Calculated properties

Compound	Space group	Case	Method	Result	experiment
Cs₂CdIBr₃	Cc	-	hybrid DFT (HSE06)	theoretical E_g^dir 4.48 eV	-
Cs₂TlBiI₆	Fm3̄m	-	hybrid DFT (HSE06)	theoretical E_g^dir 1.71 eV	-
CrSBr	Pmmn	-	DFT-PBE	theoretical E_g^dir 0.45 eV	optical gap 1.34 eV (295 K, exciton resonance from polarised reflectance)
Na₃Tl₂Pb₂F₉	C2/m	-	hybrid DFT (HSE06)	theoretical E_g^dir 4.27 eV	-
PaBr₄	I4₁/amd	-	DFT (r2SCAN)	theoretical E_g^dir 0.88 eV	-
Li₈Sb₂O₉	P1̄	treated as non-magnetic	DFT (r2SCAN)	theoretical E_g^dir 4.02 eV	-
Rb₂Te₃	Immm	-	hybrid DFT (HSE06)	theoretical E_g^dir 1.25 eV	-
La₄O₅Te	I4̄	-	hybrid DFT (HSE06)	theoretical E_g^dir 3.07 eV	-
Cs₂LuInF₆	Fm3̄m	-	hybrid DFT (HSE06)	theoretical E_g^dir 5.07 eV	-
BeSnF₄	P4/n	-	hybrid DFT (HSE06)	theoretical E_g^dir 5.73 eV	-
B2 AgBr	-	-	hybrid DFT (HSE06)	theoretical E_g^dir 2.62 eV; crystallographic density D_x 6.75 g cm⁻³; decomposition energy (negative if stable) 225 meV per atom	AgBr (face centered cubic, Fm-3m): density 6.47 g/cm³; AgBr (phase not stated): smallest direct gap 4.44 eV (4.2 K, exciton peak plus binding energy, optical absorption)
LaPS	Pnma	-	hybrid DFT (HSE06)	theoretical E_g^dir 1.28 eV	-